We ran r2SCAN meta-GGA on α-PbO2-type SnO2 (001) in No. 60 (10.5 Å thick layer) and found that its ionization potential is 7.54 eV. Experimentally, SnO2 (rutile, P42/mnm) has an ionisation energy of 8.5 eV. When trigonal Au1 Cu1 Sn2 (11-20) in No. 164 (6.3 Å thick layer) is calculated with GGA-PBEsol, the nearest-neighbor distance averaged over all atoms is 2.648 Å, the vertical distance between the film's topmost and bottommost nuclei is 4.228 Å and the closest atom–atom distance is 2.607 Å. We ran GGA-PBEsol on Si3Ge2Sn in Imm2 (remark: doubtful: the gap is so narrow that the bands may be inverted) and found that its conduction-band effective mass is 0.26 mₑ. We ran HSE06 hybrid DFT on a (001)-oriented surface of low cristobalite (SiO2) (8.9 Å thick layer) and found that its ionization potential is 9.38 eV. In experiments on SiO2 (amorphous), the ionisation energy is 9.4 eV. When the (11-20) surface of WTiN2 in P-3m1 (8.6 Å film) is calculated with GGA-PBE, the computed band gap is 0.00 eV. We ran GGA-PBEsol on cubic Fe1 Ge1 O6 Pb1 Ta1 in No. 216 (remark: doubtful: it includes the strain energy of another functional's geometry) and found that its ΔE_mix vs. Fm-3m FePb2TaO6 and Fm-3m FeGe2TaO6 is 32.27 meV per atom. When a Ge_P center (site 3 of 3) in rhombohedral Ga3 H2 P3 in No. 160 (on 1 of 12 sublattice sites) is calculated with PBE+D3(BJ) (remark: doubtful: the moment doesn't fit the electron count, so bands are partly filled on this k-mesh), the total spin magnetic moment of the cell is 0.554 μB and the highest spin moment of any atom is 0.096 μB. We ran r2SCAN meta-GGA on cubic As3 Ga4 Sb1 in No. 215 and found that its bulk modulus is 67 GPa. We ran GGA-PBE on a sheet of FeSe in P4/nmm (2 layers) (remark: doubtful) and found that its density of states within about 0.2 eV of the Fermi energy is 0.743 states/eV per atom. When tetragonal Ba2 Hf1 S6 Zr1 in No. 123 is calculated with HSE06@PBE, the computed band gap is 1.58 eV. We ran PBE+D3 on the (10-10) surface of wurtzite AlN in P63mc (8.1 Å film) (remark: doubtful: it includes the strain energy of another functional's geometry) and found that its surface energy σ is 2.45 J/m2. When a Mo_Al[0] center (next to 8 Al, 2 Mo and 2 Ti) in monoclinic Al6 Mo1 Ti1 in No. 12 (cell size N_atoms = 24) is calculated with GGA-PBEsol, the density of states within about 0.4 eV of the Fermi energy is 0.424 states/eV per atom. We ran SevenNet-l3i5 (machine-learned potential) on orthorhombic Mo1 P2 Ti1 (010) in No. 44 (8.2 Å thick layer) and found that its surface energy σ is 2.02 J/m2. We ran GGA-PBEsol on hexagonal As1 K1 Mg1 (11-20) in No. 186 (6.7 Å thick layer) and found that its nearest-neighbor distance averaged over all atoms is 2.743 Å, its vertical distance between the film's topmost and bottommost nuclei is 5.468 Å and its closest atom–atom distance is 2.444 Å. When cubic S2 Sn1 (001) in No. 227 (10.3 Å thick layer) is calculated with GGA-PBEsol, the surface energy σ is 0.39 J/m2. We ran PET-OMAD-S (machine-learned potential) on a Ge_As center (site 2 of 2) in monoclinic As3 P1 Ta4 in No. 5 (on 1 of 12 sublattice sites) and found that its substitutional energy is 0.65 eV. We ran mBJ on monoclinic Mg1 O6 Si2 Zn1 in No. 8 and found that its computed band gap is 5.04 eV. We ran PBE+D3(BJ) on a freestanding sheet of orthorhombic Sb2 Se3 in No. 62 (number of layers: 3) and found that its ionization potential is 4.96 eV. In the lab, Sb2 Se3 (orthorhombic, Pbnm setting, Pnma) shows an ionisation energy of 5.13 eV ((100) face, XPS valence band edge and secondary electron cut-off). When a V_S[0] center (site 3 of 7) in trigonal Mo3 Nb1 S7 Se1 in No. 156 (36-atom supercell, referenced to the pure elements) is calculated with GGA-PBE (remark: doubtful: it includes the strain energy of another functional's geometry), the E_f is 2.79 eV. We ran PBE+D3(BJ) on a freestanding sheet of monoclinic Bi1 S3 Sb1 in No. 8 (number of layers: 2) and found that its nearest-neighbor distance averaged over all atoms is 2.561 Å, its thickness d from the bottommost to the topmost atom is 15.51 Å and its average interlayer spacing is 8.923 Å. When hexagonal C1 S1 Tl2 V1 (11-20) in No. 187 (6.9 Å thick layer) is calculated with SevenNet-l3i5 (machine-learned potential), the surface energy σ is 0.32 J/m2. We ran GGA-PBEsol on orthorhombic C3 Hf2 Nb1 in No. 71 and found that its volume is 11.8 Å³ per atom. We ran HSEsol on chalcopyrite MgSiAs2 (110) in No. 122 (4.2 Å thick layer) and found that its computed band gap is 1.79 eV. In the lab, bulk MgSiAs2 (I-42d) shows an optical gap of 1.83 eV (at an unstated temperature). We ran GGA-PBEsol on the (100) surface of CsScF4 in I-4m2 (12.2 Å film) and found that its conduction band minimum below the vacuum level is 2.32 eV.